DFT results

Compound, Space group, System, Theory, Remark, Result, experiment
TaRh, "Pm-3m, No. 221", on the lattice of ScRh, PBEsol, doubtful: two programs disagree under PBEsol, reflectance at 589 nm 33.66 %; refractive index at 589 nm 1.940; extinction coefficient at 193 nm 2.650, -
Ni3In2, "P-3m1, No. 164", -, PBEsol, -, bulk modulus 129 GPa, -
NiFe3O6, "Cmmm, No. 65", -3% uniaxial strain along [001], HSE06, -, computed band gap 0.00 eV, -
TiRhCoPb, "F-43m, No. 216", -, HSE06, not the ground state, net magnetic moment 0.50 μB per atom, -
Mg2SnS4, "I-42m, No. 121", -, PET-MAD-S 1.6+D3(BJ) (machine-learned potential), -, shear modulus (Hill average) 14.36 GPa; Young's modulus (Hill average) 37.56 GPa; elastic constant C11 42.97 GPa; elastic constant C12 21.39 GPa; elastic constant C13 30.91 GPa; elastic constant C33 43.92 GPa, -
CaTcF6, "Fm-3m, No. 225", -, WC, -, formation energy -2.84 eV per atom, -
V2Se3, "C2/m, No. 12", "+1.6% uniaxial strain along [010], other dimensions held", r2SCAN+D3(BJ), -, mean distance to the nearest neighbour 2.460 Å; shortest distance from Se to its first shell of neighbours 2.429 Å; longest distance from Se to its first shell of neighbours 2.568 Å, -
B1 yttrium mononitride, -, +2.25% shear strain between [001] and [110], HSE06, -, computed smallest direct gap 1.485 eV; energy relative to the unstrained cell 3.128 meV/atom; shear stress 3.064 GPa, "unstrained YN (Fm-3m): smallest direct gap = 1.45 eV (powder, optical absorption edge)"
BaSbO3, "C2/m, No. 12", +2.25% uniaxial strain along [001], r²SCAN, -, computed smallest direct gap 1.977 eV, "unstrained BaSbO3 (breathing-distorted cubic perovskite, Fm-3m): smallest direct gap = 2.54 eV (powder, 300 K, diffuse reflectance spectroscopy)"
Sn3Zn2Te5, "R-3m, No. 166", at 6 GPa, r²SCAN, -, change in volume -9.338 %, -
Sc2O, "P-3m1, No. 164", -, BLYP, -, formation energy -2.06 eV per atom, -
EuAgTeF, "P4/nmm, No. 129", -, r2SCANh, -, computed band gap 1.38 eV, -
Ta4Co3Ir3Al6, "Fmm2, No. 42", Fmm2 order with 50% unlike pairs, PBEsol, -, volume 14.2 Å³ per atom, -
alpha-NbPd3, -, at 2 GPa, mBEEF, -, volume 14.9 Å³ per atom, NbPd3 (I4/mmm) at ambient pressure: volume = 15.01 Å³/atom (diffraction)
C7H5IO2, "P21, No. 4", at 3 GPa, rVV10, doubtful, mean electron effective mass 2.02 electron masses, -
Li2CuTaSe2S2, Fmm2, -, evGW@r2SCAN, -, computed band gap 2.29 eV, -
LaMnPdSb2, P4/nmm, -, LDA+SOC, -, "density of states within about 0.2 eV of the Fermi level 0.721 states/eV per atom; largest spin moment on one atom 2.947 μB; largest orbital moment on one atom, in size 0.055 μB", -
RuCo4Ni3, Pmm2, -, SevenNet-0 (machine-learned potential), without LO-TO splitting, highest zone-center phonon frequency 258 cm⁻¹, -
HfZrTaS6, Cm, -, HSE06+D3(BJ), -, density of states within about 0.2 eV of the Fermi level 0.222 states/eV per atom, -
ScAl2GaN4, "Cmmm, No. 65", -, revTPSS, -, volume 9.5 Å³ per atom, -
C14H12N2Se4, "P-1, No. 2", at 2 GPa, DD-r2SCANH, -, computed smallest direct gap 1.459 eV, -
NaLiMnS2, "Cm, No. 8", -, HSE06, -, net magnetic moment 0.00 μB per atom, -
ZrTiC2, "P-3m1, No. 164", -, PET-OMat-S (machine-learned potential), without LO-TO splitting, highest zone-center phonon frequency 680 cm⁻¹, -
Mg6Rh2Pt, "P-3m1, No. 164", -, PBEsol, -, elastic constant C33 157.7 GPa; elastic constant C44 36.02 GPa; Poisson's ratio (Hill average) 0.289; longitudinal speed of sound in a polycrystal 4.818 km/s; transverse speed of sound in a polycrystal 2.626 km/s; elastic Debye temperature 342.3 K, -
Pb2MgZnS4, "Pmm2, No. 25", -, PBEsol, -, volume 21.3 Å³ per atom, -
monoclinic lanthanum tantalate, -, -, PBEsol, -, computed band gap 3.47 eV, -
Zn3Al2O6, "R3m, No. 160", -, r²SCAN, -, density 5.003 g/cm³; mean distance to the nearest neighbour 1.920 Å; lattice constant a 3.100 Å; lattice constant c 41.40 Å; mean distance from the Zn site to its 4 nearest neighbours 1.947 Å, -
Cd6S2SeTe3, "P3m1, No. 156", -, HSE06, -, computed smallest direct gap 0.884 eV, -
Sb2SSe2, Cc, -, PBEsol, doubtful, density 4.995 g/cm³; lattice constant c 7.327 Å, -
In3AlAs2Sb2, "Amm2, No. 38", -, PET-OMat-S (machine-learned potential), -, elastic Debye temperature 226.3 K, -
Al4Si2SeS, "P1, No. 1", -, PET-OMAD-S (machine-learned potential), -, formation energy -0.26 eV per atom, -
HfTiSi, "P4/nmm, No. 129", -, r²SCAN, -, lattice constant a 3.759 Å; lattice constant c 7.260 Å; density 8.239 g/cm³; mean distance to the nearest neighbour 2.692 Å, -